DFT results

| Crystal | Symmetry | System | Functional | Remark | Result | expt. |
|---|---|---|---|---|---|---|
| rhombohedral HgZn3Te4 | R3m | - | LDA | - | theoretical largest gap near EF 0.305 eV; theoretical E_LUMO − E_HOMO 0.305 eV | - |
| rhombohedral Ga2Al4As5Sb | R3 | Zn-for-Ga substitution (next to 4 As), substituted fraction x = 1/8 | HSE06 | - | theoretical largest gap near EF 1.483 eV; theoretical E_LUMO − E_HOMO 0.000 eV | - |
| GaI2 | C2 | Br substituting for I (site 2 of 2), 1 in 16 | HLE17 | - | theoretical largest gap near EF 2.914 eV; theoretical E_LUMO − E_HOMO 2.914 eV | - |
| α-nickel molybdate | - | - | HSE06 | - | theoretical largest gap near EF 3.999 eV; theoretical E_LUMO − E_HOMO 3.999 eV; max. atomic spin moment ms 1.717 μ_B | optical gap 2.81 eV (powder, UV-Vis diffuse reflectance), ordered moment 1.62 μB (for Ni, 1.5 K, neutron powder diffraction) |
| AgAlTe2 | I-42d | Hf substituting for Ag, 1 in 10 | HSE06 | - | theoretical largest gap near EF 1.005 eV; net spin magnetic moment per cell 1 μ_B; max. atomic spin moment ms 1.070 μ_B | undoped AgAlTe2 (I-42d): band gap 2.27 eV |
| Hf2S3Te | - | neutral Te-on-S antisite (site 3 of 3) in a sheet, 36-atom cell | HISS | - | theoretical largest gap near EF 0.768 eV; theoretical E_LUMO − E_HOMO 0.768 eV | - |
| monoclinic SiO2 (silica) | C2 | C-for-Si substitution (site 1 of 4), 5% C substitution | HSE06 | - | theoretical largest gap near EF 7.587 eV; theoretical E_LUMO − E_HOMO 7.587 eV | undoped SiO2 (quartz, P3121): band gap 9.0 eV (approximate) |
| triclinic K2PbO2 (potassium plumbite) | P-1 | F-for-O substitution (site 1 of 4), substituted fraction x = 1/16 | DD-r2SCANH | doubtful | theoretical largest gap near EF 2.274 eV | - |
| Zn3Ta2O8 | C2/c | Cd substituting for Zn (site 1 of 2), 1 in 6 | HSE06 | - | theoretical largest gap near EF 5.158 eV; theoretical E_LUMO − E_HOMO 5.158 eV | undoped Zn3Ta2O8 (C2/c): band gap 4.5 eV (powder, UV-Vis diffuse reflectance) |
| cubic SrCu4Sn | F-43m | - | HSE06 | - | theoretical largest gap near EF 0.417 eV; theoretical E_LUMO − E_HOMO 0.417 eV | - |
| InAlP2 | Pm | C substituting for P (site 1 of 6), 1 in 12 | vdW-DF3-opt1 | - | theoretical largest gap near EF 1.264 eV; theoretical E_LUMO − E_HOMO 0.000 eV | In0.5Al0.5P (zincblende random alloy, F-43m): smallest direct gap 2.6 eV (film, low-temperature optical absorption) |
| monoclinic Cs2AcYS4 | P2/m | As-for-S substitution (next to 2 Ac and 1 Y), substituted fraction x = 1/16 | HSE06 | - | theoretical largest gap near EF 1.247 eV; theoretical E_LUMO − E_HOMO 1.168 eV; net spin magnetic moment per cell 1 μ_B; max. atomic spin moment ms 0.348 μ_B | - |
| Ba3Sn2O7 | I4/mmm | Bi substituting for Sn, 1 in 4 | HSE06 | doubtful | theoretical largest gap near EF 1.101 eV; net spin magnetic moment per cell 0.500 μ_B; max. atomic spin moment ms 0.110 μ_B | - |
| tetragonal LiAlSe2 (lithium aluminum selenide) | I-42d | neutral Se vacancy, simulation box of 32 atoms | PBEsol+D3(BJ) | - | theoretical largest gap near EF 2.637 eV; theoretical E_LUMO − E_HOMO 2.637 eV | undoped LiAlSe2 (Pna21): band gap 3.6 eV (powder, optical band gap) |
| rhombohedral Ti2Si5C7 | R3m | N-for-C substitution (site 6 of 7), 3.57% N substitution | PBE0 | - | theoretical largest gap near EF 1.264 eV; max. atomic spin moment ms 0.153 μ_B | - |
| rhombohedral In7Te10 | R32 | S-for-Te substitution (site 2 of 5), substituted fraction x = 1/20 | TASK | - | theoretical largest gap near EF 1.894 eV; theoretical E_LUMO − E_HOMO 1.894 eV | - |
| orthorhombic Zr3TiO8 | Cmmm | Hf-for-Zr substitution (site 1 of 2), substituted fraction x = 1/6 | DD-RSH-CAM | - | theoretical largest gap near EF 5.393 eV; theoretical E_LUMO − E_HOMO 5.393 eV | - |
| LiSeAsS | Pm | neutral Se-on-S antisite, 48-atom cell | HSE06 | - | theoretical largest gap near EF 0.530 eV; theoretical E_LUMO − E_HOMO 0.530 eV | - |
| monoclinic Mg3Zn4O7 | C2 | neutral O self-interstitial, simulation box of 28 atoms | r2SCAN | - | theoretical largest gap near EF 2.406 eV; theoretical E_LUMO − E_HOMO 2.406 eV | - |
| CsLaPbF6 | P3 | - | r2SCAN+rVV10 | - | theoretical largest gap near EF 5.747 eV; theoretical E_LUMO − E_HOMO 5.747 eV | - |
| monoclinic Mg3Zn4S7 | Cm | - | DD-r2SCANH | - | theoretical largest gap near EF 4.612 eV; theoretical E_LUMO − E_HOMO 4.612 eV | - |
| trigonal GeSi11 | P31m | neutral antisite Ge on the Si sublattice (site 2 of 5), simulation box of 36 atoms | LAK | - | theoretical largest gap near EF 0.987 eV; theoretical E_LUMO − E_HOMO 0.987 eV | - |
| triclinic H2CuSeO5 | P-1 | S-for-O substitution (site 5 of 5), substituted fraction x = 1/20 | HSE06 | doubtful | theoretical largest gap near EF 3.089 eV | - |
| RhSbSe4 | - | As-for-Se substitution (next to 1 Rh and 2 Sb) in a sheet, substituted fraction x = 1/24 | HISS | - | theoretical largest gap near EF 0.601 eV; max. atomic spin moment ms 0.143 μ_B | - |
| Mg2Zn3Se4Te | R3m | neutral Te-on-Se antisite (site 4 of 4), 40-atom cell | DD-r2SCANH | - | theoretical largest gap near EF 2.160 eV; theoretical E_LUMO − E_HOMO 2.160 eV | - |
| orthorhombic TaVO5 | Pnma | - | MS-PBEl | - | theoretical largest gap near EF 2.507 eV; theoretical E_LUMO − E_HOMO 2.507 eV | - |
| monoclinic Mg2Pb2S3Se | Pm | - | LDA | - | theoretical largest gap near EF 0.709 eV; theoretical E_LUMO − E_HOMO 0.709 eV | - |
| Cd2SnO4 | Pbam | Rh substituting for Cd, 1 in 8 | DD-RSH-CAM | doubtful | theoretical largest gap near EF 2.408 eV | - |
| Rb2AcLaS4 | P2/m | - | TM | - | theoretical largest gap near EF 2.682 eV; theoretical E_LUMO − E_HOMO 2.682 eV | - |
| tetragonal K2BeGeTe4 | I-4 | neutral Ge vacancy, simulation box of 32 atoms | vdW-DF-cx | - | theoretical largest gap near EF 0.944 eV; theoretical E_LUMO − E_HOMO 0.944 eV | - |
| monoclinic LiC2O2 | C2/m | - | r2SCAN | - | theoretical largest gap near EF 2.570 eV; theoretical E_LUMO − E_HOMO 2.570 eV | - |
| Ba2SrCaO4 | P2/m | - | HSE06 | - | theoretical largest gap near EF 3.753 eV; theoretical E_LUMO − E_HOMO 3.753 eV | - |